Computed values

TM run on AgGaO2 (silver gallium oxide) in No. 33, +0.5% biaxial strain in the (100) plane (remark: doubtful) finished: hole conductivity effective mass (directional harmonic mean) = 4.644 m0
vdW-DF run on C4H5N3Se in No. 2, at 1.5 GPa finished: calculated E_g (direct) = 3.304 eV
HSE06 run on WZ gallium arsenide, +1.8% shear strain between [0001] and [1-100] finished: calculated E_g (direct) = 1.319 eV, median energy of optical transitions = 4.736 eV, strain energy = 0.904 meV/atom, shear stress σ_s = 0.703 GPa; vs measured: unstrained GaAs (zincblende, F-43m): band gap = 1.42 eV (300 K, spectroscopic ellipsometry)
MACE-MPA-0 (machine-learned potential) run on FePtCuNi2 in No. 8, R3m order with 40% unlike pairs finished: E − E(Pm order, 47% unlike pairs) = -24.04 meV/atom
MACE-MPA-0 (machine-learned potential) run on CdMg2SSe2 in No. 44 (remark: without LO-TO splitting) finished: maximum zone-center phonon frequency (no LO-TO splitting) = 314 cm^-1
HSE06 run on GaPdMn2N in P4/mmm (remark: not the ground state) finished: density of states N(E) averaged over approximately E_F ± 0.2 eV = 0.278 states/eV per atom, spin polarization P close to the Fermi level = -10.80 %, maximum site-projected spin moment = 3.694 μ_B
PBEsol run on Ta2Nb2MoP5 in No. 187, P-6m2 order with 7% unlike pairs finished: density of states N(E) averaged over approximately E_F ± 0.4 eV = 0.301 states/eV per atom, E − E(P-6m2 order, 13% unlike pairs) = -2.898 meV/atom
HSE06+D3 run on C6H18Si2Te in C2/c finished: unit-cell parameter a = 9.461 Å, b = 11.04 Å, unit cell dimension c = 11.60 Å, density = 1.548 g/cm^3, mean nearest-neighbour (NN) spacing = 1.202 Å, β (conventional cell) = 104.0 degrees
PBEsol run on MgZn3O4 in No. 8 finished: V/N = 11.9 Å^3/atom
PBEsol run on FeAl5 in P-62m (remark: doubtful) finished: maximum site-projected spin moment = 0.228 μ_B
r2SCAN run on Ba4AsO6 in No. 167 finished: formation energy per atom = -2.38 eV atom⁻¹
PET-OMat-S (machine-learned potential) run on Sr2Ru2CP2 in C2/m finished: formation energy per atom = -0.69 eV atom⁻¹